PBEsol run on tetragonal Cs2Sn2Cl3Br3 (P4mm), +0.8% biaxial strain in the (110) plane finished: harmonic average of the effective mass of holes over crystal directions = 0.181 m₀, half-trace of the in-plane stress tensor (compression negative) = 0.230 GPa
mBJ run on tetragonal LiCdAsO4 (I-4) finished: calculated smallest direct gap = 5.496 eV
PBE+D3 run on spinel cadmium indium oxide (Fd-3m) finished: atomic volume = 14.2 Å^3/atom; vs measured: volume 13.75 Å³/atom (diffraction)
LDA run on SrZrO3 (Pnma), -3% uniaxial strain along [010], other dimensions held (remark: doubtful) finished: harmonic average of the effective mass of holes over crystal directions = 3.164 m₀
r2SCAN run on rhombohedral SrCo2HfO6 (strontium cobalt hafnium oxide) (R-3c) finished: largest single-site spin moment (m_max) = 2.920 Bohr magnetons
PBEsol+SOC run on hexagonal WSi2 (tungsten silicide) (P6/mmm) finished: DOS within ~0.2 eV of E_F = 0.419 states/eV per atom, average Fermi velocity = 7.574 10⁵ m/s
LDA run on orthorhombic La3Fe2AlO9 (lanthanum iron aluminum oxide) (Cmmm) finished: DOS within ~0.4 eV of E_F = 0.300 states/eV per atom, electron spin polarization in an energy window around E_F = -57.33 %, largest single-site spin moment (m_max) = 2.855 Bohr magnetons
PET-MAD-S 1.6 (machine-learned potential) run on MnP-type tungsten monophosphide (Pnma), at 6 GPa finished: atomic volume = 14.1 Å^3/atom; vs measured: WP (Pnma) at ambient pressure: volume 14.39 Å³/atom (diffraction)
optB86b-vdW run on skutterudite cobalt triantimonide finished: calculated smallest direct gap = 0.230 eV; vs measured: band gap 0.03 eV (skutterudite, ultraviolet photoemission spectroscopy)
EAM (force field) run on orthorhombic intermetallic FePtPdNi (Pmmm) finished: shear modulus (VRH average) = 52.18 GPa, aggregate Young's modulus Y (VRH) = 143.7 GPa
SCAN run on Ga3SbB2N6 (P3m1) (remark: doubtful: it includes the strain energy of another functional's geometry) finished: ΔE_f = 0.29 eV atom⁻¹
PBE run on rhombohedral Ge7Si3 (R3m), at 0.5 GPa finished: ΔV/V = -0.721 %
PBE run on NaCuSn (P63/mmc) finished: DOS within ~0.2 eV of E_F = 0.374 states/eV per atom
PBEsol run on rhombohedral Ga8P5As2Sb (R3m) finished: atomic volume = 21.7 Å^3/atom
r2SCAN+D3(BJ)-ATM run on tetragonal Hf2SnSiO8 (I-4m2), +4.5% biaxial strain in the (100) plane finished: elastic strain energy = 51.25 meV per atom, half-trace of the in-plane stress tensor (compression negative) = 14.47 GPa
PBEsol run on β-iron monoboride finished: magnetic moment per atom = 0.56 Bohr magnetons per atom; vs measured: saturation moment per atom 0.56 μB (extrapolated to 0 K)
MS2 run on rhombohedral ScGa2AlO6 (scandium gallium aluminum oxide) (R3) finished: m_e* = 0.36 m₀
LDA run on tetragonal intermetallic MoAl2 (I4/mmm) finished: DOS within ~0.2 eV of E_F = 0.902 states/eV per atom, average Fermi velocity = 3.084 10⁵ m/s
PBE run on cubic intermetallic Ni2MnGa (Fm-3m), +0.5% biaxial strain in the (001) plane finished: magnetic moment per atom = 1.02 Bohr magnetons per atom; vs measured: unstrained Ni2MnGa (L21, Fm-3m): saturation moment per atom 1.04 μB (spontaneous magnetisation at 4.2 or 5 K)
MACE-MPA-0 (machine-learned potential) run on orthorhombic intermetallic CoPd3Ni2 (Amm2) finished: bulk modulus B = 171 GPa
rSCAN run on cubic BaCaHf2O6 (barium calcium hafnium oxide) (Fm-3m) finished: m_e* = 0.51 m₀
r2SCAN run on WReSSe3, nanosheet finished: DOS within ~0.2 eV of E_F = 0.388 states/eV per atom
PBEsol run on Rb5Au3 (P3m1) finished: calculated energy band gap = 0.00 eV
SCAN run on tetragonal Pb2TiNbO6 (lead titanium niobium oxide) (P4/mmm) (remark: doubtful: the k-mesh, or the interpolation on it, may be too coarse) finished: DOS within ~0.2 eV of E_F = 0.244 states/eV per atom